Simulation summary

[DFT (PBEsol)] IrPt3Si8 [Pm-3m]: frequency of the lowest Γ-point optical mode (negative values denote imaginary frequencies) = 103.8 cm-1
[HSE06+D3(BJ)] Hf2SSeTe2 [Pm, #6]: E_f = -1.3 eV/atom
[DFT (PBEsol)] AlPS3Se [P1, #1], -0.8% equibiaxial strain in (001): frequency of the lowest Γ-point optical mode (negative values denote imaginary frequencies) = 76.62 cm-1, ε∞ (isotropic average) = 5.931, directionally averaged long-wavelength refractive index = 2.435
[PET-OMAD-S (machine-learned potential)] AgScTe2 [P-421m, #113]: stiffness matrix element C44 = 35.05 GPa, VRH Poisson's ratio = 0.282, longitudinal sound velocity vl (polycrystalline) = 3.589 km s⁻¹, transverse sound velocity vt of the polycrystalline aggregate = 1.979 km s⁻¹, Debye temperature ΘD from the average sound velocity = 223.4 K
[DFT (PBEsol)] AuRb5O2Te [P4/mmm, #123]: mean atomic volume = 33 Å3/atom
[DFT-LDA] ordered Sc0.5In0.5N [Cmmm, #65]: mean atomic volume = 12 Å3/atom
[WC] RhSi2 [Fm-3m, #225]: density of states within about 0.2 eV of the Fermi energy = 0.320 states/eV per atom, Fermi-surface average of vF = 8.572 10⁵ m/s
[r2SCAN meta-GGA] GeSi7 [Cm], -2.4% biaxial strain in the (001) plane, other dimensions held: frequency of the lowest Γ-point optical mode (negative values denote imaginary frequencies) = 91.97 cm-1
[r2SCAN+D3(BJ)-ATM] Al4ZnSb4S [R3m, #160], shear strain of +3.38% between the [0001] and [1-100] directions: strain energy = 2.652 meV atom⁻¹, shear stress = 0.907 GPa
[optB88-vdW] Ga4N2PAs [I-42m, #121]: mean atomic volume = 16 Å3/atom
[rev-vdW-DF2] Ti2BC [Amm2, #38]: E_f = -0.8 eV/atom
[DFT (PBEsol)] GaCo3Sc2 [R-3m, #166], pressurized to 10 GPa (remark: without LO-TO splitting): top zone-centre optical mode = 393 cm-1
[optB88-vdW] LaPdZnGe2 [I-4m2] (remark: without LO-TO splitting): top zone-centre optical mode = 213 cm-1
[DFT (PBEsol)] Al4BAs4Sb [R3m]: mean atomic volume = 22 Å3/atom
[r2SCAN meta-GGA] half-Heusler MgLiAs: lattice parameter along the a axis = 6.157 Å, theoretical density = 3.021 g/cm3, nearest-neighbor distance averaged over all atoms = 2.666 Å, mean Mg–neighbor distance (4 nearest neighbors) = 2.666 Å [experiment: a = 6.183 Å (cubic MgAgAs type (C1b, half-Heusler), X-ray powder diffraction)]
[r2SCAN meta-GGA] Ti2MgC [R3m, #160] (remark: without LO-TO splitting): top zone-centre optical mode = 636 cm-1
[DFT (PBEsol)] Li2MgTiSe4 [P2/m]: computed bandgap energy = 0.0 eV
[PET-OMat-S (machine-learned potential)] Zn2HgMgS4 [P3m1, #156]: compression modulus = 59 GPa
[r2SCAN+rVV10] Heusler SnCo2Fe [Fm-3m, #225]: density of states within about 0.2 eV of the Fermi energy = 0.144 states/eV per atom, degree of spin polarisation around EF = 96.72 %, largest atomic spin magnetic moment = 3.202 Bohr magnetons
[DFT (PBEsol)] TlNa3I4 [Cmmm, #65]: ε∞ (isotropic average) = 4.096, directionally averaged long-wavelength refractive index = 2.024
[r2SCAN meta-GGA] VCu3S3Se [R3m, #160], -0.75% axial strain in the [11-20] direction (remark: without LO-TO splitting): top zone-centre optical mode = 446 cm-1
[r2SCAN meta-GGA] Ru4Sr2Ge2AsP [Amm2, #38]: lattice parameter along the a axis = 5.961 Å, length of lattice vector b = 5.958 Å, unit cell dimension c = 10.62 Å, theoretical density = 7.311 g/cm3, nearest-neighbor distance averaged over all atoms = 2.540 Å, mean Sr–neighbor distance (22 nearest neighbors) = 3.560 Å
[r2SCAN meta-GGA] ordered Ge0.5Sn0.5S2 [I-4, #82]: E_f = -0.4 eV/atom
[DFT-LDA] ZnCdSeTe [P3m1, #156] (remark: doubtful: the result may owe much to the strain of another method's geometry): computed bandgap energy = 0.0 eV